Calculated properties

HISS predicts that Ruddlesden-Popper SrSm2Al2O7 has a computed widest gap in the density of states around E_F of 4.370 eV, a computed electronic gap between occupied and empty levels of 4.370 eV and a largest local spin magnetic moment μ_spin of 4.877 μB.
HSE12s gives a sheet of CdSn2O2Br2 in C2/m (1 layer) a computed minimum direct band gap of 3.342 eV.
revTPSS predicts that a two-dimensional structure of Pd2Se3 in Cmcm, #63 (1-layer) has an ionization energy of 4.7 eV.
DFT (LDA) gives Ti5Sb(0 1 0) in Cmmm, #65 (13.0 Å thick film) a workfunction of 4.4 eV.
PBEsol+DMFT predicts that Zr4CrZn3 in P4/mmm, #123 has a highest long-lived on-site d-electron moment in the paramagnetic (PM) phase of 0.732 μB, a max. instantaneous d moment of 2.081 μB and a mass enhancement m*/m of 1.256.
DFT-PBEsol gives rhombohedral perovskite potassium niobate a V/N of 13 Å³/atom. As measured, KNbO3 (P4mm) has a volume of 12.98 Å³/atom (diffraction).
HSEsol gives Ga incorporated on the Si sublattice (Ga_Si) (site 4 of 8) in Si8CGe7 in Pm, #6 (doped with 6.25% gallium) a mean density of states in a window of roughly ±0.4 eV centred on E_F of 0.104 states/eV per atom.
DFT-PBEsol gives ordered KAlSe1.5S0.5 in P1, #1 a threshold energy for strong absorption (10 per micrometer) of 3.840 eV, a R at 589 nm of 15.71 %, a RI at 589 nm of 2.313, a 589 nm extinction coefficient of 0.000, a RI at 193 nm of 2.208 and a 193 nm extinction coefficient of 1.813.